Simulation summary

Task: estimate the PBEsol result for Ti₃MoC₂N₂ in Cmmm (remark: without LO-TO splitting).
Answer: highest-frequency Γ mode without LO–TO splitting 725 cm⁻¹

Task: estimate the PET-OMat-S (machine-learned potential) result for MgPtPd₂ in P4/mmm.
Answer: lowest ω_opt(Γ) (< 0 if imaginary) 117.5 cm⁻¹

Task: estimate the PET-MAD-S 1.6 (machine-learned potential) result for Mg2Zn3S5 in R3m.
Answer: directionally averaged lattice thermal conductivity κL at 300 K 16.56 W/m·K, phonon thermal conductivity perpendicular to the c-axis at 300 K 19.56 W/m·K, c-axis phonon thermal conductivity κph at T = 300 K 10.57 W/m·K and average lattice thermal conductivity of the isotopically pure crystal at 300 K 17.35 W/m·K

Task: estimate the HSE06 result for Ag₄Zn₂Si₂Se₃S₅ in P1.
Answer: computed E_gap 2.6 eV

Task: estimate the MACE-MPA-0 (machine-learned potential) result for Ti2Ge in I4/mcm.
Answer: atomic volume 16 Å^3/atom

Q: What does HSEsol give for MgI2 in R-3m?
A: The computed minimum direct band gap is 4.593 eV.

Q: What does r2SCAN give for ScCuRhSi₂ in I4̄m2?
A: The a is 3.859 Å, the lattice constant c is 10.03 Å, the density is 5.947 g/cc and the average nearest-neighbor distance is 2.452 Å.

Task: estimate the PBEsol result for Ca₂Ta₂O₇ in C2/m.
Answer: εs 10
As measured, Ca2Ta2O7 (monoclinic weberite polytype) has a static permittivity of 22.6 (ceramic, microwave frequency, corrected for porosity).

Q: What does r2SCAN give for hexagonal CrSi₂ (remark: without LO-TO splitting)?
A: The highest-frequency Γ mode without LO–TO splitting is 491 cm⁻¹.
In experiments on it, the highest zone-centre phonon is 456 cm⁻¹ (single crystal, 295 K, circularly polarised Raman).

Q: What does PBEsol give for Mg₃Hg₅S₅Te₃ in P3m1?
A: The computed E_gap is 0.0 eV.

Task: estimate the EAM (force field) result for Ta₂Pd in P4/nmm (+1.5% shear deformation between [001] and [100]) (remark: without LO-TO splitting).
Answer: highest-frequency Γ mode without LO–TO splitting 163 cm⁻¹

Q: What does r2SCAN+D3(BJ)-ATM give for VSi₃C₄ in Cm?
A: The electronic density of states near the Fermi level (within about 0.2 eV) is 0.243 states/eV per atom, the spin polarization P close to the Fermi level is 99.04 % and the maximum atom-resolved spin moment is 0.818 Bohr magnetons.

Task: estimate the MACE-MPA-0 (machine-learned potential) result for ε-Co₃N (uniaxially strained by -0.75% along [0001]).
Answer: atomic volume 9 Å^3/atom

Q: What does PBEsol give for cubic BaOsO₃ (under 8 GPa)?
A: The lowest ω_opt(Γ) (< 0 if imaginary) is 129.5 cm⁻¹.

Q: What does CHGNet 0.3.0+D3(BJ) (machine-learned potential) give for InGa₃N₄ in Pm?
A: The atomic volume is 12 Å^3/atom.

Task: estimate the PBEsol+DMFT result for TiTaWMo in Pm.
Answer: largest local d moment surviving at long times in the paramagnet 0.174 Bohr magnetons, largest instantaneous d-electron local moment 1.739 Bohr magnetons and quasiparticle mass renormalization 1.094